DFT results

We ran LDA on orthorhombic HfO2 (hafnium(IV) oxide) (space group Pca21, orthorhombic) (under 5 GPa pressure) and found that its cell volume per atom is 10.4 Å³ per atom. In the lab, HfO2 (P21/c) at ambient pressure shows a volume of 11.53 Å³/atom (diffraction).
We ran GGA-PBEsol on Ta4Mo3 (space group I4/mmm) and found that its cell volume per atom is 16.5 Å³ per atom.
When orthorhombic V5W3 (space group Cmmm, orthorhombic) is calculated with PET-MAD-S 1.6 (machine-learned potential), the cell volume per atom is 14.4 Å³ per atom.
When Ba2SnNbO6 (space group Fm-3m) is calculated with vdW-DF-cx, the cell volume per atom is 15.1 Å³ per atom.